Relaxed structures from a DFT study of interstitial Au in BeO (P63mc)

They can include metastable forms and reference structures, such as a clean host or a free molecule. Learned potentials proposed many of the starting structures, and made any amorphous part.

A periodic cell (AuBe52O52, charge -5), relaxed in r2SCAN with forces of up to 0.27 eV/Å left:
105
Lattice="6.7271 6.991 0 -2.6908 9.3213 0 4.0363 2.3303 8.741" pbc="T T T"
Be 0.079 6.22 0.001
Be 2.658 6.153 0.004
Be 1.282 13.179 0.042
Be 4.065 13.255 0.015
Be 5.423 6.219 0.051
Be 1.197 3.488 0.167
Be 4.083 8.249 0.206
Be -1.776 8.984 0.188
Be -0.492 10.939 0.173
O 5.019 9.424 0.486
Au 6.857 8.479 1.395
O 2.865 10.807 1.605
O 5.264 5.952 1.729
O 0.076 6.231 1.697
O 2.688 6.155 1.7
O -1.229 8.385 1.722
O 1.394 8.503 1.682
O 0.215 10.775 1.74
O 1.34 13.069 1.702
O 4.053 13.219 1.671
O 1.487 4.017 1.782
O 5.521 11.109 1.79
O 3.932 8.228 1.873
Be 4.338 9.944 1.914
Be 1.54 10.037 2.15
Be 2.681 3.007 2.229
Be 3.968 5.275 2.219
Be 1.379 5.471 2.212
Be 0.084 7.722 2.173
Be 2.762 12.35 2.16
Be 5.421 12.536 2.224
Be 4.047 14.768 2.2
Be 5.24 7.466 2.333
Be 2.623 7.659 2.278
Be -1.027 9.879 2.318
Be 6.829 10.371 2.329
Be 6.728 8.542 3.654
O 1.432 10.047 3.835
O 2.729 12.378 3.829
O 2.709 3.05 3.894
O 4.033 5.354 3.873
O 1.351 5.453 3.863
O 2.658 7.739 3.901
O 8.183 7.675 3.909
O 0.035 7.765 3.862
O 4.119 10.042 3.857
O 5.385 12.467 3.862
O 4.064 14.743 3.852
O 5.325 7.661 3.956
O 6.757 10.193 3.961
Be 2.698 6.205 4.346
Be 2.781 10.79 4.342
Be 4.065 3.81 4.381
Be 1.355 3.899 4.411
Be 5.423 6.17 4.41
Be 1.363 8.52 4.42
Be 4.061 8.522 4.417
Be 0.059 10.801 4.378
Be 5.392 10.869 4.413
Be 4.063 13.197 4.373
Be 6.713 13.219 4.365
Be 5.403 15.501 4.441
O 2.722 6.242 5.896
O 6.659 13.242 5.93
O 4.057 3.834 6.019
O 5.453 6.185 5.991
O 4.055 8.512 6.049
O 2.714 10.79 5.957
O 5.392 10.878 6.042
O 8.083 10.928 6.003
O 4.06 13.21 5.968
O 6.763 17.777 5.968
O 1.351 8.523 6.06
O 5.383 15.508 6.069
O 6.759 8.551 6.185
Be 2.629 3.012 6.412
Be 4.066 5.502 6.392
Be 8.05 12.538 6.437
Be 2.798 12.332 6.508
Be 2.72 7.76 6.606
Be 5.44 7.766 6.626
Be 8.049 7.758 6.605
Be 1.383 10.084 6.58
Be 4.081 10.072 6.645
Be 6.752 10.08 6.603
Be 5.391 12.412 6.615
Be 4.038 14.713 6.608
Be 6.733 14.74 6.62
O 8.006 13.015 7.839
O 3.968 5.666 7.891
O 9.21 9.877 7.922
O 3.113 12.144 7.952
O 6.701 5.383 8.227
O 5.4 7.719 8.248
O 2.727 7.898 8.234
O 4.25 9.983 8.187
O 5.57 12.378 8.176
O 8.065 17.107 8.21
Be 3.441 4.17 8.265
O 8.047 7.715 8.272
O 6.772 10.086 8.276
O 6.67 14.876 8.255
Be 9.344 13.228 8.646
Be 5.412 10.888 8.718
Be 6.746 13.26 8.662

A periodic cell (AuBe52O52, charge -4, net moment 1 μB), relaxed in r2SCAN with forces of up to 0.27 eV/Å left:
105
Lattice="6.7271 6.991 0 -2.6908 9.3213 0 4.0363 2.3303 8.741" pbc="T T T"
Be 1.291 3.817 0.016
Be 5.373 6.147 0.005
Be 0.054 6.234 0.01
Be 2.673 6.171 0.006
Be 1.294 13.167 0.039
Be 4.069 13.245 0.012
Be 4.088 8.245 0.2
Be -1.728 8.966 0.168
Be -0.465 10.931 0.153
O 5.036 9.4 0.488
Au 6.837 8.453 1.45
O 2.854 10.808 1.608
O 1.439 3.954 1.715
O 5.298 6.017 1.698
O 2.681 6.133 1.693
O 0.073 6.221 1.692
O -1.246 8.395 1.715
O 1.377 8.504 1.681
O 0.205 10.802 1.729
O 1.349 13.096 1.694
O 4.049 13.217 1.669
O 5.505 11.103 1.784
O 3.905 8.235 1.868
Be 4.313 9.943 1.93
Be 1.53 10.043 2.15
Be 2.698 3.025 2.221
Be 3.996 5.301 2.207
Be 1.37 5.433 2.208
Be 0.072 7.717 2.176
Be 2.761 12.349 2.163
Be 5.413 12.532 2.229
Be 4.049 14.752 2.203
Be 2.599 7.653 2.279
Be -1.005 9.885 2.323
Be 5.184 7.508 2.391
Be 6.777 10.368 2.356
Be 6.718 8.542 3.72
O 1.423 10.046 3.83
O 2.725 12.377 3.828
O 4.057 14.745 3.847
O 2.707 3.058 3.88
O 1.359 5.432 3.853
O 4.042 5.359 3.859
O 2.649 7.729 3.903
O 8.186 7.677 3.914
O 0.031 7.757 3.856
O 4.113 10.04 3.855
O 5.384 12.462 3.861
O 5.309 7.656 3.982
O 6.759 10.196 3.968
Be 2.773 10.79 4.339
Be 4.065 3.815 4.38
Be 1.364 3.892 4.427
Be 2.703 6.196 4.355
Be 5.416 6.158 4.419
Be 1.357 8.517 4.42
Be 4.039 8.525 4.427
Be 0.061 10.808 4.383
Be 5.384 10.87 4.421
Be 4.062 13.196 4.367
Be 6.717 13.21 4.365
Be 5.404 15.495 4.435
O 2.734 6.229 5.913
O 6.673 13.232 5.931
O 4.055 3.837 6.026
O 5.453 6.183 6.002
O 2.713 10.788 5.953
O 5.392 10.877 6.047
O 8.09 10.915 6.021
O 4.067 13.212 5.96
O 6.761 17.78 5.976
O 1.35 8.518 6.06
O 4.051 8.512 6.054
O 5.384 15.503 6.063
O 6.755 8.549 6.171
Be 2.639 3.008 6.438
Be 4.072 5.491 6.42
Be 2.799 12.334 6.487
Be 8.057 12.529 6.456
Be 2.716 7.754 6.609
Be 5.436 7.772 6.579
Be 8.047 7.75 6.578
Be 1.387 10.08 6.576
Be 4.077 10.077 6.643
Be 6.751 10.081 6.597
Be 5.395 12.413 6.614
Be 4.047 14.706 6.593
Be 6.737 14.734 6.614
O 4.023 5.648 7.942
O 3.114 12.154 7.93
O 8.013 12.997 7.861
O 9.25 9.852 7.962
O 6.688 5.394 8.23
O 5.408 7.707 8.246
O 2.733 7.885 8.237
O 4.246 9.984 8.191
O 5.556 12.388 8.183
O 8.07 17.109 8.217
Be 3.485 4.155 8.292
O 8.039 7.702 8.257
O 6.774 10.078 8.272
O 6.673 14.874 8.25
Be 5.412 10.891 8.721
Be 9.351 13.211 8.675
Be 6.747 13.258 8.665

A periodic cell (AuBe52O52, charge +3), relaxed in r2SCAN with forces of up to 0.26 eV/Å left:
105
Lattice="6.7271 6.991 0 -2.6908 9.3213 0 4.0363 2.3303 8.741" pbc="T T T"
Be -0.049 1.593 0.018
Be 2.733 6.231 0.012
Be 5.371 6.25 0.012
Be 4.007 8.537 0.013
Be 2.684 10.94 0.011
Be 1.368 13.237 0.014
Be 3.982 13.264 0.019
Be 1.495 3.808 0.125
Be 5.216 10.794 0.136
Au -0.007 6.785 0.442
O -1.335 8.545 1.639
O 1.279 8.491 1.623
O 6.704 8.566 1.647
O -0.009 10.877 1.642
O 1.374 3.846 1.69
O 4.041 3.892 1.658
O 2.656 6.19 1.661
O 5.382 6.222 1.657
O 3.991 8.523 1.662
O 5.324 10.834 1.7
O 2.673 10.876 1.659
O 4.057 13.205 1.657
O -0.009 5.954 2.126
Be 2.721 3.09 2.222
Be 4.044 5.434 2.192
Be 2.678 7.732 2.202
Be 5.362 7.772 2.191
Be 3.981 10.06 2.226
Be 6.716 10.1 2.224
Be -1.363 10.169 2.196
Be 1.328 10.163 2.187
Be 2.681 12.441 2.193
Be 4.015 14.756 2.206
Be 1.43 5.329 2.347
Be 5.274 12.332 2.343
Be -0.039 7.997 2.433
O 2.691 3.104 3.848
O 4.031 5.452 3.84
O 5.372 7.784 3.846
O 8.062 7.779 3.824
O 1.323 10.104 3.806
O 6.73 10.117 3.838
O 2.679 12.45 3.822
O 4.032 14.775 3.842
O 1.387 5.417 3.948
O -0.023 7.816 3.938
O 2.665 7.776 3.853
O 4.014 10.093 3.861
O 5.323 12.422 3.935
Be 4.026 3.884 4.348
Be 5.378 6.222 4.333
Be 4.024 8.549 4.334
Be 6.736 8.573 4.34
Be 2.66 10.906 4.336
Be 1.354 3.869 4.421
Be 2.7 6.223 4.381
Be 1.334 8.591 4.391
Be -0.012 10.887 4.377
Be 5.384 10.875 4.382
Be 4.001 13.226 4.404
Be 6.719 13.202 4.41
Be 5.335 15.572 4.429
O 4.012 3.898 6.006
O 5.363 6.236 6.013
O 2.701 6.255 6.047
O 1.314 8.605 6.018
O 6.757 8.583 5.993
O 9.405 8.569 6.025
O 2.645 10.928 5.956
O 5.41 10.908 5.987
O 4.016 13.241 6.04
O 6.734 13.245 6.041
O 4.029 8.553 6.064
O 8.071 10.892 6.054
O 5.355 15.569 6.053
Be 4.029 5.395 6.412
Be 2.594 7.835 6.397
Be 5.474 7.815 6.378
Be 4.021 10.203 6.388
Be 6.728 10.127 6.535
Be 1.328 10.157 6.534
Be 2.671 12.475 6.523
Be 5.383 12.479 6.524
Be 2.671 3.12 6.561
Be 8.086 7.795 6.564
Be 8.05 12.44 6.566
Be 4.038 14.777 6.569
Be 6.702 14.793 6.562
Be 4.034 7.101 7.801
O 4.012 10.551 7.937
O 5.438 7.667 8.135
O 6.762 5.451 8.221
O 4.018 5.581 8.21
O 2.645 7.7 8.166
O 8.077 7.802 8.219
O 6.689 10.105 8.201
O 9.405 10.139 8.22
O 8.03 12.422 8.226
O 5.411 12.537 8.193
O 2.629 12.571 8.195
O 6.743 14.811 8.216
O 8.085 17.137 8.201
Be 5.453 11.047 8.632
Be 2.593 11.071 8.656
Be 4.044 13.243 8.735

A periodic cell (AuBe52O52, charge +3, net moment 2 μB), relaxed in r2SCAN with forces of up to 0.43 eV/Å left:
105
Lattice="6.7271 6.991 0 -2.6908 9.3213 0 4.0363 2.3303 8.741" pbc="T T T"
Be -0.046 1.574 0.025
Be 5.377 6.247 0.016
Be 2.76 6.25 0.025
Be 4.008 8.539 0.021
Be 0.003 10.913 0.005
Be 2.683 10.939 0.023
Be 1.356 13.237 0.022
Be 3.956 13.271 0.024
Be 1.452 3.792 0.137
Be 5.243 10.784 0.143
Au -0.01 6.667 0.312
O -1.329 8.532 1.641
O 1.302 8.518 1.643
O -0.011 10.886 1.646
O 1.354 3.879 1.695
O 4.036 3.897 1.661
O 2.656 6.2 1.662
O 5.382 6.226 1.66
O 4.004 8.537 1.668
O 6.709 8.569 1.653
O 2.679 10.885 1.664
O 5.349 10.866 1.703
O 4.06 13.206 1.653
Be 2.712 3.096 2.223
Be 4.044 5.439 2.193
O -0.005 6.074 2.17
Be 2.672 7.758 2.197
Be 5.368 7.778 2.192
Be -1.348 10.139 2.195
Be 1.325 10.138 2.188
Be 3.99 10.081 2.225
Be 6.72 10.104 2.234
Be 2.68 12.44 2.197
Be 4.027 14.763 2.203
Be 1.412 5.366 2.363
Be -0.021 7.854 2.39
Be 5.295 12.369 2.358
O 2.684 3.107 3.847
O 4.034 5.452 3.847
O 8.063 7.779 3.827
O 1.325 10.114 3.813
O 6.732 10.124 3.846
O 2.681 12.452 3.825
O 4.027 14.777 3.848
O -0.024 7.815 3.936
O 2.667 7.78 3.861
O 5.374 7.788 3.856
O 4.02 10.097 3.86
O 5.324 12.427 3.948
O 1.394 5.427 3.965
Be 4.024 3.87 4.335
Be 5.378 6.223 4.321
Be 4.022 8.56 4.321
Be 6.75 8.58 4.333
Be 2.66 10.906 4.337
Be 1.356 3.878 4.426
Be 2.707 6.227 4.373
Be 1.315 8.6 4.372
Be -0.012 10.887 4.374
Be 5.384 10.883 4.389
Be 4.003 13.226 4.411
Be 6.718 13.211 4.427
Be 5.344 15.57 4.417
O 4.012 3.866 5.995
O 5.34 6.243 6.036
O 1.298 8.611 6.011
O 6.763 8.591 5.993
O 9.402 8.566 6.028
O 2.646 10.923 5.959
O 5.416 10.912 5.995
O 2.73 6.26 6.067
O 4.026 8.551 6.069
O 8.075 10.898 6.064
O 4.011 13.243 6.051
O 6.739 13.246 6.059
O 5.345 15.569 6.054
Be 5.482 7.84 6.328
Be 2.571 7.856 6.349
Be 4.032 5.331 6.384
Be 4.024 10.237 6.41
Be 6.729 10.138 6.547
Be 1.327 10.161 6.536
Be 2.677 12.46 6.538
Be 5.384 12.48 6.546
Be 2.665 3.108 6.565
Be 8.088 7.793 6.563
Be 8.046 12.437 6.583
Be 4.04 14.774 6.582
Be 6.691 14.795 6.565
Be 4.013 6.997 7.571
O 4.016 10.598 7.946
O 5.412 7.648 8.106
O 2.634 7.66 8.118
O 6.741 5.465 8.23
O 4.016 5.552 8.204
O 8.074 7.801 8.222
O 6.684 10.107 8.211
O 9.402 10.132 8.223
O 8.041 12.427 8.239
O 5.412 12.543 8.208
O 2.627 12.563 8.203
O 6.733 14.811 8.22
O 8.09 17.13 8.203
Be 5.435 11.049 8.689
Be 2.613 11.06 8.693

A periodic cell (AuBe52O52, charge +2, net moment 1 μB), relaxed in r2SCAN with forces of up to 0.39 eV/Å left:
105
Lattice="6.7271 6.991 0 -2.6908 9.3213 0 4.0363 2.3303 8.741" pbc="T T T"
Be 0 1.52 0.024
Be 1.384 3.9 0.041
Be 0.006 6.193 0.03
Be 2.673 6.249 0.035
Be 5.416 6.187 0.033
Be -1.353 8.5 0.033
Be 1.318 8.508 0.025
Be 4.068 13.211 0.028
Be -0.17 10.772 0.129
Be 1.343 13.392 0.124
Au 3.15 10.613 0.389
O 1.371 3.876 1.669
O 4.03 3.917 1.698
O -0.007 6.199 1.679
O 2.681 6.239 1.678
O 5.382 6.207 1.678
O -1.351 8.528 1.683
O 6.723 8.533 1.67
O 1.333 8.575 1.677
O 4.047 8.555 1.672
O 5.386 10.847 1.684
O -0.039 10.859 1.702
O 4.011 13.172 1.683
Be 2.694 3.104 2.242
Be 1.346 5.438 2.212
Be 4.025 5.476 2.234
Be -0.009 7.753 2.208
Be 2.681 7.785 2.213
Be 5.4 7.751 2.218
Be -1.384 10.076 2.24
Be 6.758 10.071 2.212
O 2.545 10.957 2.183
Be 5.381 12.417 2.218
Be 4.032 14.75 2.208
Be 4.12 10.035 2.408
Be 1.238 10.075 2.361
Be 2.653 12.528 2.367
O 2.694 7.781 3.845
O 6.73 10.081 3.84
O 2.702 3.094 3.863
O 1.342 5.434 3.863
O 4.032 5.443 3.854
O 0.002 7.751 3.869
O 5.381 7.762 3.857
O 8.06 7.761 3.869
O 5.378 12.414 3.877
O 4.036 14.757 3.853
O 1.29 10.067 3.965
O 4.061 10.071 3.959
O 2.686 12.486 3.971
Be 1.349 3.856 4.362
Be 4.017 3.903 4.434
Be 2.705 6.229 4.361
Be 5.371 6.218 4.368
Be 1.361 8.531 4.4
Be 4.042 8.511 4.433
Be 6.721 8.535 4.397
Be 5.407 10.846 4.403
Be -0.024 10.869 4.437
Be 2.674 10.88 4.432
Be 4.037 13.222 4.397
Be 6.724 13.195 4.365
Be 5.375 15.538 4.355
O 2.729 6.227 5.979
O 5.379 6.227 6.025
O 1.392 8.541 6.036
O 6.73 8.532 6.047
O 5.392 10.827 6.034
O 8.073 10.823 5.979
O 4.043 13.226 6.045
O 5.373 15.533 6.015
O 4.025 3.886 6.068
O 4.043 8.526 6.068
O 9.413 8.522 6.069
O 2.699 10.874 6.075
O 6.706 13.208 6.102
Be 5.335 12.319 6.429
Be 8.159 12.371 6.431
Be 3.987 14.799 6.441
Be 6.79 14.844 6.418
Be 2.698 3.078 6.57
Be 4.054 5.432 6.558
Be 2.716 7.744 6.566
Be 5.388 7.774 6.579
Be 8.067 7.782 6.584
Be 1.359 10.098 6.583
Be 4.029 10.068 6.585
Be 6.745 10.077 6.558
Be 2.67 12.418 6.582
Be 5.485 13.909 7.844
O 8.506 12.183 7.956
O 5.175 12.405 8.119
O 6.638 14.931 8.113
O 4.177 5.414 8.223
O 6.842 5.379 8.216
O 2.695 7.721 8.228
O 5.405 7.755 8.234
O 8.049 7.823 8.244
O 9.475 10.008 8.225
O 4.037 10.063 8.24
O 6.733 10.127 8.222
O 2.648 12.385 8.239
O 8.09 17.053 8.239
Be 8.168 10.741 8.711
Be 9.6 13.169 8.716

A periodic cell (AuBe52O52, charge +1), relaxed in r2SCAN with forces of up to 0.14 eV/Å left:
105
Lattice="6.7271 6.991 0 -2.6908 9.3213 0 4.0363 2.3303 8.741" pbc="T T T"
Be -0.037 1.597 0.012
Be 3.997 8.504 0.005
Be 2.688 10.924 0.004
Be 1.532 3.79 0.069
Be 5.185 10.78 0.076
Au 0.001 6.722 0.342
O 4.048 3.9 1.64
O 2.669 6.202 1.65
O 5.392 6.232 1.644
O 6.709 8.591 1.641
O 0.006 10.899 1.642
O 4.069 13.219 1.643
O 1.378 3.878 1.657
O 4.02 8.541 1.655
O -1.355 8.621 1.667
O 1.353 8.601 1.679
O 2.702 10.905 1.655
O 5.349 10.869 1.665
Be 2.727 3.104 2.203
Be 4.048 5.448 2.165
O 0.002 6.098 2.182
Be 2.674 7.772 2.183
Be 5.375 7.782 2.178
Be -1.345 10.15 2.19
Be 1.35 10.14 2.188
Be 4.005 10.084 2.21
Be 6.728 10.121 2.195
Be 2.703 12.457 2.177
Be 4.053 14.782 2.183
Be 1.399 5.384 2.316
Be -0.008 7.866 2.332
Be 5.322 12.388 2.318
O 2.7 3.108 3.835
O 4.047 5.446 3.808
O 2.684 7.771 3.843
O 5.385 7.781 3.832
O 8.07 7.796 3.828
O 1.341 10.127 3.821
O 4.026 10.084 3.849
O 6.735 10.122 3.819
O 2.686 12.455 3.816
O 4.05 14.769 3.829
O 1.401 5.403 3.931
O -0.007 7.829 3.917
O 5.32 12.411 3.93
Be 4.035 3.889 4.341
Be 5.394 6.207 4.316
Be 6.745 8.575 4.334
Be 2.674 10.906 4.336
Be 1.361 3.87 4.403
Be 2.71 6.206 4.357
Be 4.031 8.537 4.354
Be 1.338 8.591 4.364
Be 0 10.887 4.369
Be 5.386 10.874 4.374
Be 4.016 13.217 4.394
Be 6.727 13.209 4.371
Be 5.368 15.571 4.393
O 2.655 10.916 5.949
O 4.024 3.89 6
O 2.706 6.198 5.984
O 5.387 6.188 5.958
O 1.322 8.592 5.993
O 6.762 8.57 5.973
O 9.421 8.562 6.018
O 5.423 10.886 5.976
O 8.075 10.869 6.037
O 4.029 13.216 6.032
O 6.74 13.226 6.029
O 5.366 15.56 6.034
O 4.039 8.523 6.069
Be 4.043 5.405 6.428
Be 5.498 7.75 6.396
Be 2.579 7.76 6.409
Be 4.03 10.2 6.441
Be 1.349 10.138 6.535
Be 6.728 10.108 6.539
Be 5.394 12.45 6.542
Be 8.059 12.417 6.543
Be 2.683 12.456 6.542
Be 6.715 14.78 6.546
Be 2.685 3.112 6.553
Be 8.094 7.788 6.552
Be 4.054 14.752 6.551
O 4.018 10.638 7.942
Be 4.036 7.204 7.951
O 2.504 7.545 8.043
O 5.571 7.545 8.033
O 6.798 5.409 8.204
O 4.028 5.59 8.185
O 8.104 7.791 8.205
O 6.693 10.083 8.192
O 9.414 10.134 8.208
O 8.011 12.359 8.21
O 5.435 12.522 8.202
O 2.629 12.577 8.2
O 6.741 14.797 8.2
O 8.096 17.124 8.193
Be 6.744 8.536 8.729
Be 9.43 8.566 8.737
Be 2.637 11.041 8.709
Be 5.424 11.008 8.71
Be 4.065 13.218 8.735
Be 5.426 15.554 8.734
Be 8.073 15.557 8.725

A periodic cell (AuBe52O52, charge +1), relaxed in r2SCAN with forces of up to 0.18 eV/Å left:
105
Lattice="6.7271 6.991 0 -2.6908 9.3213 0 4.0363 2.3303 8.741" pbc="T T T"
Be -1.341 8.544 0.016
Be 1.308 8.551 0.025
Be 0.033 10.861 0.014
Be 2.686 10.903 0.016
Be 5.388 10.877 0.024
Be 1.33 13.167 0.024
Be 4.053 13.166 0.027
Be 4.872 7.468 1.135
O 0.357 1.75 1.513
O 5.307 6.018 1.486
O 3.838 8.578 1.483
O 2.711 6.24 1.639
O 1.419 3.967 1.654
O 0.002 6.215 1.665
O 1.295 8.548 1.667
O -1.372 8.561 1.669
O 0.105 10.874 1.663
O 2.724 10.884 1.665
O 5.41 10.855 1.674
O 1.352 13.163 1.664
O 4.051 13.194 1.67
Be 2.721 3.103 2.198
Be 3.992 5.353 2.202
Be 1.366 5.481 2.193
Be -0.029 7.76 2.196
Be 2.6 7.778 2.2
Be -1.182 10.104 2.176
Be 1.399 10.097 2.206
Be 4.046 10.096 2.195
Be 6.836 10.23 2.172
Be 2.707 12.421 2.209
Be 5.39 12.427 2.201
Be 4.022 14.741 2.196
Au 5.861 8.042 2.884
O 4.011 5.363 3.84
O 1.367 5.482 3.849
O -0.039 7.766 3.841
O 2.614 7.785 3.832
O 5.388 12.423 3.846
O 2.714 3.096 3.869
O 8.211 7.789 3.891
O 1.394 10.096 3.861
O 4.056 10.067 3.857
O 6.837 10.206 3.889
O 2.704 12.417 3.86
O 4.006 14.762 3.856
Be 4.043 3.85 4.396
Be 1.428 3.976 4.402
Be 2.712 6.241 4.379
Be 1.297 8.536 4.381
Be 0.109 10.88 4.407
Be 2.726 10.874 4.387
Be 5.396 10.88 4.395
Be 4.051 13.192 4.384
Be 6.724 13.213 4.378
Be 5.37 15.528 4.401
Be 5.313 6.044 4.541
O 4.998 7.544 4.489
Be 3.855 8.566 4.543
Be 7.11 8.764 4.545
O 2.708 6.234 6.028
O 1.317 8.536 6.029
O 6.777 8.576 6.045
O 2.694 10.886 6.027
O 5.377 10.874 6.032
O 4.056 13.182 6.029
O 6.726 13.208 6.024
O 5.37 15.522 6.038
O 4.021 3.854 6.071
O 9.438 8.546 6.073
O 8.098 10.892 6.072
O 5.392 6.076 6.163
O 3.922 8.616 6.168
Be 5.34 7.744 6.44
Be 1.385 10.074 6.547
Be 8.083 12.478 6.535
Be 2.691 3.097 6.567
Be 4.018 5.419 6.601
Be 8.072 7.731 6.565
Be 2.653 7.772 6.621
Be 4.019 10.128 6.617
Be 6.702 10.118 6.564
Be 2.712 12.418 6.558
Be 5.392 12.424 6.564
Be 4.052 14.71 6.613
Be 6.717 14.756 6.567
O 4.018 5.449 8.215
O 6.737 5.407 8.247
O 8.036 7.72 8.176
O 5.372 7.77 8.184
O 6.677 10.094 8.174
O 2.717 12.41 8.191
O 5.406 12.424 8.217
O 8.065 12.485 8.173
O 6.721 14.766 8.224
O 8.117 17.041 8.185
O 2.684 7.748 8.254
O 4.027 10.117 8.251
O 9.385 10.074 8.356
Be 9.437 8.309 8.603
Be 7.887 11.01 8.602
Be 4.144 3.936 8.701
Be 5.399 6.238 8.725
Be 4.04 8.543 8.739
Be 6.685 8.525 8.706

A periodic cell (AuBe52O52, charge -1), relaxed in r2SCAN with forces of up to 0.23 eV/Å left:
105
Lattice="6.7271 6.991 0 -2.6908 9.3213 0 4.0363 2.3303 8.741" pbc="T T T"
Be 0.027 1.559 -0.001
Be 1.363 3.901 0.016
Be 5.366 6.232 0.025
Be 0.013 10.901 0.041
Be 2.671 10.915 0
Be 5.376 10.889 0.015
Be 1.349 13.21 0.024
Be -0.026 6.21 0.064
Be 2.73 6.201 0.089
Be -1.429 8.574 0.115
Be 4.124 8.563 0.072
O 1.388 3.93 1.602
O 0.051 6.233 1.647
O 6.726 8.52 1.604
O 2.666 10.941 1.606
O 5.387 10.906 1.639
O 4.002 13.255 1.601
O 4.033 3.909 1.665
O 2.703 6.215 1.701
O 5.367 6.23 1.665
O 4.078 8.547 1.654
O -1.371 8.571 1.729
O 1.358 8.575 1.651
O -0.015 10.903 1.687
Be 3.978 10.111 2.149
Be 6.793 10.091 2.125
Be 5.38 12.531 2.132
Be 2.69 3.131 2.231
Be 1.354 5.443 2.205
Be 4.039 5.45 2.22
Be 0.024 7.8 2.212
Be 2.688 7.794 2.188
Be 5.391 7.785 2.178
Be -1.346 10.125 2.232
Be 1.353 10.125 2.205
Be 2.693 12.456 2.179
Be 4.017 14.782 2.236
O 3.593 9.894 3.616
O 7.178 9.874 3.588
O 5.374 12.995 3.612
O 1.355 5.442 3.846
O 5.368 7.797 3.831
O 2.705 12.47 3.83
O 2.784 3.158 3.881
O 4.044 5.462 3.867
O 2.66 7.702 3.857
O 8.085 7.708 3.881
O 0.071 7.851 3.868
O 1.263 10.16 3.871
O 3.968 14.857 3.877
Be 3.967 8.557 4.247
Be 6.775 8.559 4.26
Be 1.351 3.881 4.366
Be 4.078 3.91 4.387
Be 2.68 6.2 4.381
Be 5.36 6.266 4.389
Be 1.364 8.608 4.37
Be -0.029 10.913 4.375
Be 2.672 10.893 4.358
Au 5.391 11.073 4.428
Be 4.03 13.272 4.374
Be 6.739 13.265 4.367
Be 5.396 15.526 4.376
Be 5.376 9.533 5.744
O 4.058 3.91 6.049
O 2.705 6.24 6.045
O 1.363 8.585 6.045
O 9.382 8.571 6.046
O 5.377 15.558 6.043
O 5.378 6.227 6.058
O 4.082 8.599 6.072
O 6.673 8.591 6.071
O 2.644 10.906 6.078
O 8.116 10.898 6.082
O 4.031 13.243 6.054
O 6.748 13.246 6.052
Be 5.386 12.369 6.498
Be 2.729 3.129 6.577
Be 4.032 5.445 6.581
Be 2.666 7.777 6.577
Be 8.083 7.766 6.584
Be 1.303 10.131 6.581
Be 2.702 12.465 6.582
Be 8.079 12.465 6.575
Be 4.055 14.758 6.585
Be 6.729 14.779 6.567
Be 5.381 7.669 6.668
Be 3.832 10.179 6.832
Be 6.92 10.168 6.825
O 5.377 10.688 6.872
O 4.046 5.457 8.218
O 6.728 5.464 8.221
O 2.68 7.772 8.21
O 5.388 7.8 8.239
O 8.071 7.761 8.223
O 9.466 10.108 8.213
O 2.71 12.439 8.232
O 8.075 12.439 8.223
O 6.725 14.794 8.197
O 8.027 17.12 8.225
O 5.376 12.516 8.259
O 6.904 10.047 8.389
O 3.849 10.064 8.397
Be 5.382 10.89 8.637
Be 8.046 15.566 8.737

A periodic cell (AuBe52O52, charge -1), relaxed in r2SCAN with forces of up to 0.40 eV/Å left:
105
Lattice="6.7271 6.991 0 -2.6908 9.3213 0 4.0363 2.3303 8.741" pbc="T T T"
Be 0.006 1.562 0.009
Be 5.42 6.221 0.015
Be -1.316 8.551 0.048
Be 1.358 8.589 0.023
Be 4.051 8.562 0.028
Be 2.723 10.876 0.026
Be 5.406 10.877 0.007
Be 4.081 13.207 0.038
Be 0.036 6.233 0.062
Be 0.014 10.896 0.065
O 2.676 6.53 1.403
O 1.597 13.031 1.418
O 1.116 3.763 1.48
Be 3.797 5.302 1.608
O 5.415 6.208 1.632
O 0.034 6.232 1.694
O 6.716 8.507 1.663
O -1.316 8.554 1.683
O 1.334 8.62 1.669
O 4.081 8.581 1.682
O 2.732 10.837 1.673
O 0.003 10.901 1.696
O 5.354 10.887 1.667
O 4.107 13.211 1.685
Be 2.676 3.213 2.194
Be 1.427 5.384 2.189
Be 5.397 7.746 2.203
Be 0.035 7.779 2.213
Be 2.7 7.859 2.16
Be -1.329 10.116 2.208
Be 1.345 10.146 2.214
Be 4.06 10.101 2.21
Be 6.676 10.069 2.168
Be 2.772 12.391 2.165
Be 5.429 12.437 2.21
Be 4.062 14.765 2.208
O 2.73 4.69 2.535
Au 4.146 5.505 3.792
O 6.762 10.149 3.846
O 0.046 7.801 3.873
O 2.686 7.834 3.851
O 8.092 7.757 3.873
O 5.488 7.868 3.881
O 1.372 10.106 3.877
O 4.073 10.088 3.867
O 2.729 12.355 3.86
O 5.354 12.439 3.863
O 4.182 14.776 3.879
O 2.676 2.952 4.007
O 1.199 5.519 3.995
Be 1.393 3.929 4.389
Be 4.085 8.543 4.399
Be 1.372 8.593 4.388
Be 6.801 8.633 4.387
Be 0 10.803 4.447
Be 2.744 10.829 4.4
Be 5.404 10.896 4.38
Be 4.029 13.216 4.401
Be 6.643 13.235 4.429
Be 5.47 15.549 4.401
Be 4.035 3.542 4.543
Be 2.403 6.382 4.532
Be 5.736 6.411 4.611
O 1.391 8.566 6.037
O 4.069 8.556 6.048
O 6.776 8.595 6.049
O 5.389 10.901 6.027
O 8.109 10.908 6.05
O 4.063 3.797 6.123
O 2.64 6.281 6.111
O 2.724 10.866 6.059
O 4.036 13.215 6.051
O 6.698 13.221 6.073
O 5.432 15.545 6.06
O 6.75 17.828 6.103
O 5.522 6.298 6.182
Be 4.065 5.45 6.468
Be 6.757 10.166 6.535
Be 2.685 3.092 6.61
Be 2.724 7.806 6.624
Be 5.422 7.829 6.617
Be 8.094 7.771 6.597
Be 1.378 10.096 6.603
Be 4.069 10.106 6.586
Be 2.729 12.413 6.63
Be 5.378 12.446 6.594
Be 8.061 12.441 6.61
Be 4.095 14.753 6.622
Be 6.787 14.761 6.555
O 4.01 5.415 8.131
O 6.735 10.207 8.134
O 6.836 14.731 8.148
O 6.758 5.418 8.218
O 5.386 7.811 8.214
O 8.079 7.766 8.24
O 4.064 10.118 8.236
O 9.414 10.091 8.238
O 8.087 12.433 8.239
O 5.389 12.461 8.237
O 8.111 17.089 8.239
O 2.737 7.792 8.253
O 2.717 12.427 8.259
Be 6.692 8.674 8.634
Be 5.472 15.44 8.644
Be 5.344 6.195 8.688
